Computed values

With DFT-PBE, we obtain for rhombohedral ordered CdS0.8Se0.2 in R3m (at 6 gigapascals) a unit-cell edge length a of 4.101 angstrom, a c of 50.30 angstrom, a density of 5.231 g/cm^3, an average nearest-neighbor distance of 2.501 angstrom, a d_min(Se–first shell) of 2.572 angstrom and a longest Se bond length in the first coordination shell of 2.593 angstrom. Calculations on rhombohedral RuNi in R-3m with DFT-r2SCAN yield an average DOS within approximately ±0.2 eV of the Fermi level of 1.179 states/eV per atom and a Fermi velocity averaged over the Fermi surface of 4.070 10⁵ m/s. Calculations on orthorhombic Sn2VSc in Pmn2_1 (treated as non-magnetic) with DFT-PBE yield a calculated E_gap of 0.00 eV. Calculations on trigonal SnZr2Hf2S10 in P-3m1 (biaxially strained by +1.5% in the (0001) plane, cell otherwise fixed) with PBE+D3(BJ) yield a me* of 0.62 m0. As measured, Nb2O5 (P2/m) has a density of 4.55 g/cm³ (H-Nb2O5) and a = 21.08, b = 3.83, c = 19.33 Å (298 K, powder X-ray diffraction, on the paper's own axes). Calculations on monoclinic niobium pentoxide in P2/m with DFT-PBEsol yield a density of 4.601 g/cm^3, an average nearest-neighbor distance of 1.918 angstrom, a unit-cell edge length a of 3.830 angstrom, a lattice constant b of 3.844 angstrom, a c of 6.748 angstrom and an angle between the a and c axes of the conventional cell of 105.1 deg. With DFT-PBE, we obtain for triclinic Pt2ZnCdF12 in P-1 a calculated E_gap of 1.99 eV. Calculations on rhombohedral WZr2HfF12 in R-3m ([1-100] axis strained uniaxially by +0.75%) with PET-OMat-S (machine-learned potential) yield a V/N of 18.8 Å3/atom. Calculations on trigonal Al2Ta5TiC4 in P3m1 ([11-20] axis strained uniaxially by -2.4%) with DFT-r2SCAN yield an average DOS within approximately ±0.4 eV of the Fermi level of 0.254 states/eV per atom.